Simulation summary

With DFT-PBE, we obtain for MnV₃ (Pm3̄n, No. 223) a net magnetization of 0.00 Bohr magnetons per atom.
Calculations on BrCl₇Ru (C2, No. 5) with r2SCAN+rVV10 yield a theoretical smallest direct band-gap energy Eg,dir of 0.84 eV.
Calculations on AlLaO₃ (Imma, No. 74) with DFT-PBE yield a theoretical energy band gap of 3.81 eV. Experiment gives AlLaO3 (perovskite) a band gap of 5.6 eV (d-state bandgap).
With r2SCAN+U, we obtain for Mo₂NiO₆ (Pbcn, No. 60) a heat of formation of -1.82 eV atom⁻¹.
Calculations on LiMn₄O₈ (Cm, No. 8) with r2SCAN+U+rVV10 yield a V/N of 10.4 Å^3/atom. When LiMn4O8 (P213) is measured, the volume is 10.42 Å³/atom (293 K, diffraction).
With r2SCAN+rVV10, we obtain for Mn3Cl8 (R-3m) a heat of formation of -1.46 eV atom⁻¹.
Calculations on BaO₂Te (C2/m, No. 12) with HSEsol yield a theoretical energy band gap of 1.57 eV.
With DFT-r2SCAN, we obtain for TlTaB2O6 (Pna21) a mass density of 6.12 g/cm³, a formation energy ΔEcp relative to the most competing phases of -1 meV/atom and a cohesion energy of 6.50 eV atom⁻¹.